Simulation summary

## Mg₂YIr₂ (space group No. 139), fixed Mg₂YFe₂ cell
DFT-PBEsol results
remark: without LO-TO splitting
highest zone-center phonon: 363 cm⁻¹

## YV₂Ga₂ (space group No. 139), P = 10 GPa
DFT-PBEsol results
remark: without LO-TO splitting
highest zone-center phonon: 306 cm⁻¹

## TiRh₃ (space group No. 221), +3% [111] uniaxial strain
HSE03 results
remark: without LO-TO splitting
highest zone-center phonon: 244 cm⁻¹

## Sc₂AlIn (space group No. 225)
SevenNet-0 (machine-learned potential) results
remark: without LO-TO splitting
highest zone-center phonon: 164 cm⁻¹

## W₈NbMo (space group No. 2), -4.5% isotropic strain within the (001) plane
PET-OMAD-S (machine-learned potential) results
remark: without LO-TO splitting
highest zone-center phonon: 279 cm⁻¹

## In₃Al₃NP₅ (space group No. 156), P = 4.5 GPa
DFT-PBEsol results
remark: without LO-TO splitting
highest zone-center phonon: 536 cm⁻¹

## CdZn₃S₄ (space group No. 156)
DFT-r2SCAN results
remark: without LO-TO splitting
highest zone-center phonon: 344 cm⁻¹

## BaAu₃Ag₂ (space group No. 191)
vdW-DF2 results
remark: without LO-TO splitting
highest zone-center phonon: 158 cm⁻¹

## Si (space group Ia-3), at 4 GPa
DFT-r2SCAN results
remark: without LO-TO splitting
highest zone-center phonon: 491 cm⁻¹
experimental value: Si (diamond, Fd-3m) at ambient pressure: highest zone-centre phonon 519.5 cm⁻¹ (Raman)

## Fr2AgGaF6 (space group Fm-3m), +1.5% biaxial strain in the (111) plane, other dimensions held
DFT-HSE06 results
remark: without LO-TO splitting
highest zone-center phonon: 488 cm⁻¹

## Ga2Sb (space group P63/mmc), +1.2% uniaxial strain along [0001]
PET-OMAD-S (machine-learned potential) results
remark: without LO-TO splitting
highest zone-center phonon: 131 cm⁻¹

## Nb₂CrMn (space group No. 225)
MACE-MPA-0 (machine-learned potential) results
remark: without LO-TO splitting
highest zone-center phonon: 264 cm⁻¹

## MgZn4Se5 (space group I-4m2)
DFT-HSE06 results
remark: without LO-TO splitting
highest zone-center phonon: 336 cm⁻¹

## HRhS₂ (space group No. 31), -1% isotropic strain within the (010) plane
r2SCAN+D3(BJ) results
remark: without LO-TO splitting
highest zone-center phonon: 2608 cm⁻¹

## Mo₂CrS₂Se₄ (space group No. 156), -1% isotropic strain within the (0001) plane
rVV10 results
remark: not the ground state; doubtful; without LO-TO splitting
highest zone-center phonon: 442 cm⁻¹

## ZnTlAlSe₃Te (space group No. 1), -1% isotropic strain within the (001) plane
DFT-HSE06 results
remark: without LO-TO splitting
highest zone-center phonon: 358 cm⁻¹

## MnCuP4 (space group P2/m)
DFT-HSE06 results
remark: without LO-TO splitting
highest zone-center phonon: 488 cm⁻¹

## cubic Cu₃N, -1.5% [111] uniaxial strain
DFT-PBEsol results
remark: without LO-TO splitting
highest zone-center phonon: 683 cm⁻¹
experimental value: Cu3N (cubic anti-ReO3, Pm-3m): highest zone-centre phonon 629.1 cm⁻¹ (film, FTIR reflectivity and transmissivity)

## Cs₂RbRhCl₆ (space group No. 225), [110], [001] shear strain component = +1.5%
DFT-PBEsol results
remark: without LO-TO splitting
highest zone-center phonon: 330 cm⁻¹

## Ca₂AlF₈ (space group No. 12), [100], [010] shear strain component = +1.5%
DFT-HSE06 results
remark: without LO-TO splitting
highest zone-center phonon: 586 cm⁻¹

## HfAu₄ (space group No. 87), +1% [001] uniaxial strain
PET-OMat-S (machine-learned potential) results
remark: without LO-TO splitting
highest zone-center phonon: 130 cm⁻¹

## Pt₅Se₆Te₄ (space group No. 156)
r2SCAN+D3(BJ) results
remark: without LO-TO splitting
highest zone-center phonon: 208 cm⁻¹

## TiAgSn (space group No. 194)
DFT-PBEsol results
remark: without LO-TO splitting
highest zone-center phonon: 202 cm⁻¹

## FePd₂Cu (space group No. 123), ε = +1.5% along [001], all other strain components zero
DFT-HSE06 results
remark: doubtful: the cells may be in different spin or electronic states, so their differences needn't come from the stated change; without LO-TO splitting
highest zone-center phonon: 224 cm⁻¹

## SiO₂ (space group No. 122), +1% [110] uniaxial strain
DFT-r2SCAN results
remark: without LO-TO splitting
highest zone-center phonon: 1134 cm⁻¹
experimental value: unstrained SiO2 (P42/mnm): highest zone-centre phonon 966.2 cm⁻¹ (Raman)

## BaSr3H4P4 (space group Imm2)
PET-MAD-S 1.6 (machine-learned potential) results
remark: without LO-TO splitting
highest zone-center phonon: 2503 cm⁻¹

## WSi2C3 (space group Imm2)
PET-OMat-S (machine-learned potential) results
remark: without LO-TO splitting
highest zone-center phonon: 742 cm⁻¹

## Nb3Pt4 (space group I4/mmm)
DFT-r2SCAN results
remark: without LO-TO splitting
highest zone-center phonon: 244 cm⁻¹

## L10 AuCu, -1.6% [001] uniaxial strain
DFT-PBEsol results
remark: without LO-TO splitting
highest zone-center phonon: 205 cm⁻¹

## HgMgSe2 (space group Pmc21)
PET-OMAD-S+D3(BJ) (machine-learned potential) results
remark: without LO-TO splitting
highest zone-center phonon: 296 cm⁻¹

## Rb₂AlF₆ (space group No. 164)
BEEF-vdW results
remark: without LO-TO splitting
highest zone-center phonon: 516 cm⁻¹

## InAl4As2Sb3 (space group Cm)
PET-OMAD-S+D3(BJ) (machine-learned potential) results
remark: without LO-TO splitting
highest zone-center phonon: 351 cm⁻¹